DFT results

CuInGeS4 [I-4]; HSE06+D3; average volume per atom 21.4 Å^3/atom
TlSe-type In0.5Ga0.5Se [I4/mcm]; r2SCAN+rVV10; average volume per atom 25.3 Å^3/atom
Mg3Te2Se [Cmc2_1]; hybrid DFT (HSE06); average volume per atom 31.1 Å^3/atom
Ag8MoSb7S8 [P1]; r2SCAN+rVV10; average volume per atom 24.0 Å^3/atom
phenakite-type Be2GeO4; DFT (r2SCAN); average volume per atom 9.4 Å^3/atom
SmCrB4 [Pbam]; r2SCAN+rVV10; average volume per atom 10.2 Å^3/atom
Ni3O2(BO3) [Pbam]; DFT (r2SCAN); average volume per atom 9.0 Å^3/atom
Ca2Pd4As3 [I-4m2]; DFT (PBEsol); average volume per atom 19.3 Å^3/atom
ordered Mg0.2Cd0.8Se [I-4]; hybrid DFT (HSE06); average volume per atom 28.4 Å^3/atom
CdZn2Se3 [Imm2]; r2SCAN+rVV10; average volume per atom 24.2 Å^3/atom
Ce3GeTe2 [C2/m]; r2SCAN+rVV10; average volume per atom 31.8 Å^3/atom
Ge2SiAs3 [C2/m]; DFT (r2SCAN); average volume per atom 24.7 Å^3/atom
BaZn2O3 [Cmc2_1]; HSEsol; average volume per atom 14.5 Å^3/atom
CaLu2O4 [Pnma]; r2SCAN+rVV10; average volume per atom 13.0 Å^3/atom [experimental value: volume = 13.29 Å³/atom (diffraction)]
Li2SiF6 [Fm-3m]; PBE0; average volume per atom 10.9 Å^3/atom
Co8RuGe8Te7 [P1]; r2SCANh; average volume per atom 17.4 Å^3/atom
CaAu2Sn3 [C2/m]; DFT (r2SCAN); average volume per atom 24.4 Å^3/atom
Mo54O [P-4m2], no spin; DFT (r2SCAN); average volume per atom 15.5 Å^3/atom
Ba3Pt [R-3]; DFT (r2SCAN); average volume per atom 52.2 Å^3/atom
Sr6P3N [R-3c]; DFT (r2SCAN); average volume per atom 30.1 Å^3/atom
Ca3ZnNi4(SO4)8 [C2/m]; r2SCAN+U; average volume per atom 11.8 Å^3/atom
La3Co2Ga3 [Cmcm]; DFT (r2SCAN); average volume per atom 21.8 Å^3/atom
HgPt2S3 [P-3m1]; r2SCAN+rVV10; average volume per atom 18.9 Å^3/atom
MoAlGe [F222]; DFT (r2SCAN); average volume per atom 15.0 Å^3/atom